Simulation summary

formula	space group	system	functional	remark	result	expt.
(101) Mg4SiGe surface	P4/mmm	film 10.9 angstroms in thickness	GGA-PBE	-	surface formation energy 0.57 J m⁻²	-
Y2Ni2SiTe	R3m	-	GGA-PBE	doubtful: it includes the strain energy of another functional's geometry	E_form -0.78 eV atom⁻¹	-
(110) zinc-blende mercury(II) telluride surface	-	film 7.1 angstroms in thickness	PET-OMat-S (machine-learned potential)	-	surface formation energy 0.12 J m⁻²	-
4H-cadmium diiodide	P63mc	free-standing 2D crystal, thickness of 3 layers	DFT-LDA	-	m_h* (harmonic average over directions) 0.579 m₀	-
InGaN2	P3m1	Si(N) defect (site 3 of 6), substitution level 1/18	GGA-PBEsol	-	net spin magnetic moment per cell 1.005 μ_B; largest atomic spin magnetic moment 0.161 μ_B	-
Nb2Pt2SSe7	Pm	-	PBE+D3(BJ)	-	E_form -0.55 eV atom⁻¹	-
Re2MoO9	Cmmm	neutral V(O) defect (site 3 of 4), 24-site supercell	GGA-PBEsol	-	average outward displacement of the defect's nearest neighbors 0.101 Å; displacement d_max of the most displaced host atom 0.101 Å	-
InLiO	P4/mmm	neutral In vacancy, 24-atom cell	GGA-PBEsol	-	average outward displacement of the defect's nearest neighbors 0.266 Å; displacement d_max of the most displaced host atom 0.468 Å	-
Bi2Se2Te	-	sheet	GGA-PBE	-	electron affinity (EA) 4.88 eV	-
SnCSi6	R3m	(11-20) surface, 3.7 Å film	DFT-LDA	-	calculated bandgap energy 0.18 eV	-
Cd2SSe	P3m1	Zn(Cd) defect (next to 3 S and 1 Se), substitution level 1/18	GGA-PBEsol	-	calculated maximum gap around the Fermi energy 0.653 eV; calculated electronic gap between occupied and empty levels 0.653 eV	-
Ge3Si3N8	R3	neutral V(N) defect (next to 2 Ge and 1 Si), 28-site supercell	GGA-PBE	-	average outward displacement of the defect's nearest neighbors -0.092 Å; displacement d_max of the most displaced host atom 0.278 Å	-
(0001) β-tritin tetranitride surface	P63/m	film 3.4 angstroms in thickness	PBE+D3(BJ)	doubtful: it includes the strain energy of another functional's geometry	surface formation energy 1.03 J m⁻²	-
Cs3RbAs4O8	Pm	-	PBE+D3(BJ)	-	E_form -1.53 eV atom⁻¹	-
WMo2	Fmmm	-	r2SCAN+rVV10	-	calculated bandgap energy 0.00 eV	-
(100) TiZnTe4 surface	P2/m	film 5.9 angstroms in thickness	DFT-LDA	doubtful: it includes the strain energy of another functional's geometry	surface formation energy 0.34 J m⁻²	-
(100) Pb2SnSe3 surface	Immm	film 4.3 angstroms in thickness	GGA-PBE	-	ionization potential (IP) 4.68 eV	-
Mg3Sn	P63/mmc	(0001) surface, 7.8 Å film	GGA-PBEsol	-	mean nearest-neighbor separation 3.127 Å; height difference between the highest and lowest nuclei in the film 5.231 Å; shortest nearest-neighbor distance 3.124 Å	-
gray tin (elemental tin)	-	-	GGA-PBEsol	-	atomic volume 35.4 Å3/atom	volume 34.19 Å³/atom (diffraction)
CsCNS	Pnma	-	GGA-PBE	-	atomic volume 28.7 Å3/atom	volume 26.31 Å³/atom (diffraction)
tungstyl chloride (WO2Cl2)	Pmc21	-	GGA-PBEsol	doubtful: it includes the strain energy of another functional's geometry	E_form -1.74 eV atom⁻¹	WO2Cl2 (Immm): formation enthalpy -780.3 kJ/mol (298.15 K)
(10-10) Mg5Au surface	R32	film 6.2 angstroms in thickness	GGA-PBE	-	mean nearest-neighbor separation 2.775 Å; height difference between the highest and lowest nuclei in the film 5.321 Å; shortest nearest-neighbor distance 2.646 Å	-
NiSi	Pmmn	(001) surface, 18.7 Å film	r²SCAN	-	average DOS within approximately ±0.2 eV of the Fermi level 0.325 states/eV per atom	-
CoNiGeSi	Pmm2	-	GGA-PBEsol	-	average DOS within approximately ±0.4 eV of the Fermi level 0.537 states/eV per atom	-